GGA-PBEsol gives NiGe (nickel monogermanide) in P2₁3 (remark: without LO-TO splitting) a highest optical phonon frequency at Γ of 246 cm^-1.

PBEsol+U gives ErSi2 in P6/mmm (remark: not the ground state; doubtful: the run may have ended in a false, metastable or unconverged electronic or spin state; without LO-TO splitting) a highest optical phonon frequency at Γ of 437 cm^-1.

HSE06 predicts that the Fe-Co-Ga compound FeCo₂Ga in Fm3̄m (-0.75% axial strain in the [111] direction) (remark: without LO-TO splitting) has a highest optical phonon frequency at Γ of 260 cm^-1.

r²SCAN gives SnSi3 in P3m1 (-3% uniaxial strain along [0001]) (remark: without LO-TO splitting) a highest optical phonon frequency at Γ of 489 cm^-1.

r²SCAN predicts that yttrium iron zinc carbide (Y₂FeZnC) in P4/mmm (remark: without LO-TO splitting) has a highest optical phonon frequency at Γ of 718 cm^-1.

r²SCAN predicts that Ga3BAs2Sb2 in Pmm2 (remark: without LO-TO splitting) has a highest optical phonon frequency at Γ of 526 cm^-1.

PET-OMat-S (machine-learned potential) predicts that Ge4Si3C in Pm (-3.6% biaxial strain in the (100) plane) (remark: without LO-TO splitting) has a highest optical phonon frequency at Γ of 570 cm^-1.

r²SCAN predicts that Be₂Sn₂P₃As in C2 (-1.2% biaxial strain parallel to (001)) (remark: without LO-TO splitting) has a highest optical phonon frequency at Γ of 585 cm^-1.

GGA-PBEsol gives Co2HfSi2 in I4/mmm (-2% biaxial strain in the (110) plane) (remark: without LO-TO splitting) a highest optical phonon frequency at Γ of 561 cm^-1.

GGA-PBEsol gives hexagonal iron monogermanide in P6/mmm (-1.2% axial strain in the [11̄00] direction) (remark: without LO-TO splitting) a highest optical phonon frequency at Γ of 351 cm^-1. Experiment gives unstrained FeGe (cubic B20, P213) a highest zone-centre phonon of 290 cm⁻¹ (single crystal, far-infrared reflectivity).

r²SCAN gives Lu₂O₂Te in P3̄m1 (-1% biaxial strain parallel to (101̄0)) (remark: without LO-TO splitting) a highest optical phonon frequency at Γ of 487 cm^-1.

r²SCAN predicts that NaLi₃B₂F₁₀ in C2/m (+1% biaxial strain parallel to (001)) (remark: without LO-TO splitting) has a highest optical phonon frequency at Γ of 1091 cm^-1.

MACE-MPA-0 (machine-learned potential) predicts that copper mercury indium telluride (CuHg₂InTe₄) in Cm (remark: without LO-TO splitting) has a highest optical phonon frequency at Γ of 153 cm^-1.

SevenNet-l3i5 (machine-learned potential) gives niobium palladium silicide (NbPdSi) in I4mm (remark: without LO-TO splitting) a highest optical phonon frequency at Γ of 253 cm^-1.

r²SCAN predicts that Bi₂O₂Te (bismuth oxytelluride) in I4/mmm (-0.8% biaxial strain parallel to (110)) (remark: without LO-TO splitting) has a highest optical phonon frequency at Γ of 405 cm^-1.

SevenNet-0 (machine-learned potential) predicts that MgGa5 in P-62m (remark: without LO-TO splitting) has a highest optical phonon frequency at Γ of 173 cm^-1.

GGA-PBEsol gives Ni₆SiAs in P4/mmm (remark: without LO-TO splitting) a highest optical phonon frequency at Γ of 329 cm^-1.

HISS predicts that lanthanum aluminum silicide (La₂AlSi₂) in Immm (remark: without LO-TO splitting) has a highest optical phonon frequency at Γ of 341 cm^-1.

SevenNet-0 (machine-learned potential) gives the Hf-Ti-W-Pd compound HfTiWPd in P4mm (remark: without LO-TO splitting) a highest optical phonon frequency at Γ of 216 cm^-1.

r²SCAN predicts that CdHfO₃ (cadmium hafnate) in R3̄ (remark: without LO-TO splitting) has a highest optical phonon frequency at Γ of 655 cm^-1.

GGA-PBEsol gives Cu2AlBSe4 in I-4 (remark: without LO-TO splitting) a highest optical phonon frequency at Γ of 549 cm^-1.

GGA-PBEsol predicts that Pb3CdTe4 in Pmmm (-1% biaxial strain in the (001) plane) (remark: without LO-TO splitting) has a highest optical phonon frequency at Γ of 115 cm^-1.

HSE06 predicts that the W-Ni-Al compound W₂NiAl₃ in R3̄m (-4.5% axial strain in the [0001] direction) (remark: without LO-TO splitting) has a highest optical phonon frequency at Γ of 589 cm^-1.

GGA-PBEsol predicts that Ag2HgGeTe4 in I-42m (+0.5% biaxial strain in the (100) plane) (remark: without LO-TO splitting) has a highest optical phonon frequency at Γ of 214 cm^-1.